Calculated properties

optB86b-vdW predicts that MnGe in P6/mmm has a density of states within about 0.2 eV of the Fermi energy of 0.657 states/eV per atom, a spin polarization P close to the Fermi level of 8.81 % and a largest atomic spin magnetic moment of 2.016 Bohr magnetons. When MnGe (P213) is measured, the ordered moment is 1.81 μB (for Mn, in a model of a helix of constant moment, at 1.8 K, by neutron diffraction, on a powder).